Computed values

Tl3GaP4 (Pm); HSE06 hybrid DFT (remark: doubtful: it includes the strain energy of another functional's geometry); formation enthalpy: 0.0 eV atom⁻¹
SrCu5 (F-43m); r2SCAN meta-GGA; near-Fermi-level density of states (DOS, window half-width ≈ 0.4 eV): 0.478 states/eV per atom; highest Γ-point phonon frequency of the simulation cell: 253.3 cm⁻¹
Cd$_{6}$Zn$_{2}$Se$_{5}$Te$_{3}$ (P3m1); r2SCAN meta-GGA; a: 4.362 Å; length of lattice vector c: 28.70 Å; ρ$_{calc}$: 5.556 g/cm³; average nearest-neighbor distance ⟨d$_{NN}$⟩: 2.626 Å
SrCu$_{2}$Te$_{2}$ (I4/mmm); rev-vdW-DF2; calculated minimum direct band gap: 0.157 eV
TaSe$_{2}$ (R$\bar{3}$m), under biaxial strain of +1% in the (0001) plane; HSE06+D3(BJ); calculated band gap: 0.0 eV; vs lab value: unstrained TaSe2 (phase not stated): band gap 0 eV (a metal, no gap)
Hf$_{2}$NbCN$_{2}$ (I4mm); PET-OMat-S (machine-learned potential); formation enthalpy: -1.3 eV atom⁻¹
BaMgCd (P$\bar{6}$m2), constrained to the BaMgAg lattice; SG4; near-Fermi-level density of states (DOS, window half-width ≈ 0.2 eV): 1.091 states/eV per atom; mean Fermi speed: 3.626 10⁵ m/s; Drude plasma energy ħω_p averaged over directions: 4.174 eV; in-plane Drude plasma frequency: 4.363 eV; free-carrier plasma energy in the c direction: 3.766 eV; (ρλ)_avg over directions: 15.13 10⁻¹⁶ Ω m²
Mg$_{5}$S$_{4}$Te (I$\bar{4}$); r2SCAN meta-GGA; ρ$_{calc}$: 2.552 g/cm³; average nearest-neighbor distance ⟨d$_{NN}$⟩: 2.487 Å; a: 9.181 Å; length of lattice vector c: 5.827 Å; mean Mg–neighbor distance (4 nearest neighbors): 2.523 Å
MgSnSiO5 (Cc); TASK; calculated minimum direct band gap: 5.234 eV
NbTe$_{2}$Br$_{2}$ (P$\bar{1}$); HSE06+D3(BJ); lowest zone-center optical phonon frequency (negative if imaginary): 65.89 cm⁻¹
FeRuSi$_{8}$ (Cmmm); DFT (PBEsol); near-Fermi-level density of states (DOS, window half-width ≈ 0.2 eV): 0.355 states/eV per atom; isotropic shear modulus μ (Hill approximation): 71.14 GPa; VRH-averaged elastic modulus E: 185.1 GPa; Poisson's ratio (Voigt–Reuss–Hill average): 0.301; polycrystalline longitudinal elastic wave velocity v$_{l}$: 7.608 km/s; shear sound speed (polycrystalline): 4.061 km/s
HfScB$_{4}$ (P6/mmm); PET-OMAD-S (machine-learned potential); K$_{0}$: 200 GPa
YScCu$_{2}$O$_{2}$Te$_{2}$ (P4mm); r²SCAN+D3(BJ)-ATM (remark: doubtful); hole eff. mass (directional harmonic avg.): 0.470 m_0
Pb$_{3}$Sn$_{3}$S$_{4}$Se$_{2}$ (P3m1), ε_[0001] = +2%, uniaxial; PET-OMat-S (machine-learned potential); strain energy E$_{s}$: 1.338 meV/atom; axial stress under uniaxial loading (tensile positive): 0.546 GPa
BaCdOPo (P63mc), +0.75% biaxial strain in the (10-10) plane; r²SCAN+D3(BJ)-ATM; calculated minimum direct band gap: 1.141 eV
Al$_{2}$PTaO$_{8}$ (Cmmm); TASK; calculated minimum direct band gap: 2.802 eV
CdMg$_{5}$S$_{5}$Se (P3m1); HSE06 hybrid DFT; volume per atom: 24 Å^3/atom
Rb$_{4}$Na$_{2}$AsP (P$\bar{6}$m2), constrained to the K$_{4}$Na$_{2}$AsP lattice; HSE06 hybrid DFT; calculated band gap: 1.0 eV
BaAg$_{2}$SiSe$_{4}$ (I222); HSE06 hybrid DFT; hole eff. mass (directional harmonic avg.): 0.377 m_0
GeBi$_{2}$Te$_{4}$ (R$\bar{3}$m), ε_[1$\bar{1}$00] = -2.4%, uniaxial; HSE06 hybrid DFT; calculated minimum direct band gap: 1.028 eV; vs lab value: unstrained GeBi2Te4 (R-3m): band gap 0.2 eV (0 K)
BaAg3Pb (I4mm); WC (remark: without LO-TO splitting); highest optical phonon frequency at Γ: 165 cm⁻¹
LiHgCl$_{3}$ (C2/m); PET-OMat-S+D3(BJ) (machine-learned potential); formation enthalpy: -1.3 eV atom⁻¹
YAgSSe (Cmm2); r²SCAN+D3(BJ)-ATM; formation enthalpy: -1.5 eV atom⁻¹
GeO (Pca2$_{1}$); r²SCAN+rVV10; volume per atom: 16 Å^3/atom
KPbSb (P63mc); LAK; formation enthalpy: -0.4 eV atom⁻¹
monoclinic Ga2S3 (Cc); DFT-LDA; volume per atom: 21 Å^3/atom; vs lab value: volume 21.34 Å³/atom (294 K, diffraction)
Li3PSe4 (P-43m); revTPSS; m$_{e}$*: 0.76 m_0
Mn3Pd2PtNi6 (C2/m); r²SCAN+rVV10; total magnetic moment per atom: 1.4 μ_B/atom
Ag$_{2}$ZnPbTe$_{4}$ (I$\bar{4}$); N12; near-Fermi-level density of states (DOS, window half-width ≈ 0.2 eV): 0.193 states/eV per atom
AuGeP2 (I-42d); DFT (PBEsol); K$_{0}$: 90 GPa
VAl$_{2}$F$_{4}$ (I4/mmm); HSE06 hybrid DFT; lowest zone-center optical phonon frequency (negative if imaginary): 80.19 cm⁻¹
NaRhS$_{2}$ (P$\bar{3}$m1); r²SCAN+D3(BJ)-ATM (remark: without LO-TO splitting); highest optical phonon frequency at Γ: 331 cm⁻¹